DFT results

HfZrSn2O8 [Pmmm]; MACE-MPA-0 (machine-learned potential); Hill-averaged shear modulus GH 85.40 GPa; Young's modulus (Voigt–Reuss–Hill average) 223.2 GPa
monoclinic ZnMgSe2 [Cm, no. 8]; MACE-MPA-0 (machine-learned potential); Hill-averaged shear modulus GH 19.68 GPa; Young's modulus (Voigt–Reuss–Hill average) 52.13 GPa; Poisson's ratio νH in the Hill approximation 0.324; longitudinal sound velocity vl (polycrystalline) 4.335 km s⁻¹; polycrystalline transverse sound velocity 2.210 km s⁻¹; Debye characteristic temperature from elastic data 250.4 K
tetragonal WHf2C3 [I4/mmm, no. 139]; PET-OMat-S (machine-learned potential); Hill-averaged shear modulus GH 178.4 GPa; Young's modulus (Voigt–Reuss–Hill average) 435.1 GPa; C11 479.3 GPa; C12 183.0 GPa; C13 103.5 GPa; C33 589.5 GPa
rutile hafnium oxide [P42/mnm, no. 136]; PBEsol (remark: doubtful: two programs disagree under PBEsol); Hill-averaged shear modulus GH 106.7 GPa; Young's modulus (Voigt–Reuss–Hill average) 277.0 GPa; C33 491.6 GPa; Poisson's ratio νH in the Hill approximation 0.298; vs experimental value: HfO2 (P21/c): shear modulus = 109.2 GPa (powder, sonic resonance at room temperature); HfO2 (monoclinic, P21/c): Young's modulus = 246 GPa (ceramic, 298 K); HfO2 (phase not stated): Poisson's ratio = 0.2
trigonal ZnHgCdS3 [P3m1, no. 156]; Stillinger-Weber (force field); Hill-averaged shear modulus GH 33.75 GPa; Young's modulus (Voigt–Reuss–Hill average) 88.47 GPa; C11 127.9 GPa; C12 53.27 GPa; C13 51.95 GPa; C33 131.0 GPa
cuprite-type silver oxide; PBE; Hill-averaged shear modulus GH 2.41 GPa; Young's modulus (Voigt–Reuss–Hill average) 7.17 GPa; C11 76.73 GPa; C12 72.55 GPa; C44 2.66 GPa; Poisson's ratio νH in the Hill approximation 0.484
spinel zinc indate [Fd-3m, no. 227]; PBEsol; Hill-averaged shear modulus GH 60.27 GPa; Young's modulus (Voigt–Reuss–Hill average) 159.4 GPa; C11 212.8 GPa; C12 118.6 GPa; C44 71.09 GPa
rhombohedral AlGaIn2O6 [R3, no. 146]; SevenNet-0+D3(BJ) (machine-learned potential); Hill-averaged shear modulus GH 71.75 GPa; Young's modulus (Voigt–Reuss–Hill average) 190.1 GPa; C11 305.3 GPa; C12 148.5 GPa; C13 116.5 GPa; C33 264.2 GPa
hexagonal CdCaAsCl [P-6m2, no. 187]; PBE (remark: doubtful); Hill-averaged shear modulus GH 12.82 GPa; Young's modulus (Voigt–Reuss–Hill average) 34.54 GPa; C11 61.30 GPa; C12 45.90 GPa; C13 10.14 GPa; C33 84.41 GPa
cubic rubidium lead iodide [Pm-3m, no. 221]; r2SCAN; Hill-averaged shear modulus GH 7.34 GPa; Young's modulus (Voigt–Reuss–Hill average) 19.18 GPa; C11 40.63 GPa; C12 4.61 GPa; C44 3.61 GPa
ZrTiH4 [C2/m]; MACE-MPA-0 (machine-learned potential) (remark: doubtful); Hill-averaged shear modulus GH 49.32 GPa; Young's modulus (Voigt–Reuss–Hill average) 132.7 GPa; C11 207.7 GPa; C12 103.8 GPa; C13 106.9 GPa; C33 242.7 GPa
In2Hf2O7 [C2/m]; SevenNet-l3i5 (machine-learned potential); Hill-averaged shear modulus GH 28.73 GPa; Young's modulus (Voigt–Reuss–Hill average) 79.09 GPa; Poisson's ratio νH in the Hill approximation 0.376; longitudinal sound velocity vl (polycrystalline) 4.630 km s⁻¹; polycrystalline transverse sound velocity 2.061 km s⁻¹; Debye characteristic temperature from elastic data 277.1 K
SnGeSi2O8 [Pmmm]; MACE-MPA-0 (machine-learned potential); Hill-averaged shear modulus GH 139.1 GPa; Young's modulus (Voigt–Reuss–Hill average) 346.9 GPa
trigonal SnZrHfS6 [P3m1, no. 156]; SevenNet-0 (machine-learned potential); Hill-averaged shear modulus GH 21.72 GPa; Young's modulus (Voigt–Reuss–Hill average) 60.24 GPa; C11 112.1 GPa; C12 70.85 GPa; C13 79.64 GPa; C33 116.6 GPa
rhombohedral Sn3TiS8 [R-3m, no. 166]; MACE-MPA-0 (machine-learned potential); Hill-averaged shear modulus GH 26.59 GPa; Young's modulus (Voigt–Reuss–Hill average) 67.38 GPa; C11 91.12 GPa; C12 30.46 GPa; C13 25.70 GPa; C33 88.04 GPa
TiSiO4 [F-43m]; PBE; Hill-averaged shear modulus GH 25.74 GPa; Young's modulus (Voigt–Reuss–Hill average) 71.70 GPa; Poisson's ratio νH in the Hill approximation 0.393; longitudinal sound velocity vl (polycrystalline) 8.870 km s⁻¹; polycrystalline transverse sound velocity 3.731 km s⁻¹
monoclinic AgCo6W3Nb3 [Cm, no. 8]; PET-OMat-S (machine-learned potential); Hill-averaged shear modulus GH 94.44 GPa; Young's modulus (Voigt–Reuss–Hill average) 246.2 GPa; Poisson's ratio νH in the Hill approximation 0.303; longitudinal sound velocity vl (polycrystalline) 5.298 km s⁻¹; polycrystalline transverse sound velocity 2.816 km s⁻¹; Debye characteristic temperature from elastic data 390.1 K
trigonal PdCo6 [P-3m1, no. 164]; PET-OMat-S (machine-learned potential); Hill-averaged shear modulus GH 86.11 GPa; Young's modulus (Voigt–Reuss–Hill average) 221.2 GPa; C11 302.9 GPa; C12 124.7 GPa; C13 91.72 GPa; C33 319.4 GPa
gallium antimonide-I; RPBE+D3 (remark: doubtful); Hill-averaged shear modulus GH 28.99 GPa; Young's modulus (Voigt–Reuss–Hill average) 72.43 GPa; C11 74.82 GPa; C12 34.77 GPa; C44 37.16 GPa; Poisson's ratio νH in the Hill approximation 0.249; vs experimental value: shear modulus = 34.2 GPa (isotropic average of measured elastic constants), Young's modulus = 85 GPa (polycrystal, 298 K), C11 = 88.38 GPa (zinc blende, 300 K), C12 = 40.4 GPa (single crystal, 298 K, adiabatic), C44 = 43.2 GPa (300 K), Poisson's ratio = 0.3 (sphalerite)
ZrGeO4 [Cmmm]; PBE; Hill-averaged shear modulus GH 100.8 GPa; Young's modulus (Voigt–Reuss–Hill average) 257.8 GPa; Poisson's ratio νH in the Hill approximation 0.279; longitudinal sound velocity vl (polycrystalline) 7.753 km s⁻¹; polycrystalline transverse sound velocity 4.295 km s⁻¹
hexagonal cadmium selenide; PBE; Hill-averaged shear modulus GH 14.67 GPa; Young's modulus (Voigt–Reuss–Hill average) 39.67 GPa; C11 65.44 GPa; C12 37.25 GPa; C13 30.69 GPa; vs experimental value: shear modulus = 15 GPa (polycrystal, 298 K), Young's modulus = 41 GPa (polycrystal, 298 K), C11 = 70.46 GPa (hexagonal, single crystal, 298 K), C12 = 45.16 GPa (hexagonal, single crystal, 298 K), C13 = 39.3 GPa (single crystal, 298 K)
PtNiSi4 [R-3m]; PET-OMat-S (machine-learned potential); Hill-averaged shear modulus GH 19.82 GPa; Young's modulus (Voigt–Reuss–Hill average) 56.72 GPa; C11 162.0 GPa; C12 110.7 GPa; C13 130.8 GPa; C33 165.3 GPa
hexagonal AgCaGe [P-62m, no. 189]; PET-OMAD-S (machine-learned potential); Hill-averaged shear modulus GH 27.59 GPa; Young's modulus (Voigt–Reuss–Hill average) 72.25 GPa; C11 92.67 GPa; C12 44.22 GPa; C13 50.43 GPa; C33 92.95 GPa
NaCl-type lanthanum phosphide; PBEsol; Hill-averaged shear modulus GH 46.63 GPa; Young's modulus (Voigt–Reuss–Hill average) 116.6 GPa; C11 181.2 GPa; C12 26.35 GPa; C44 32.79 GPa; Poisson's ratio νH in the Hill approximation 0.251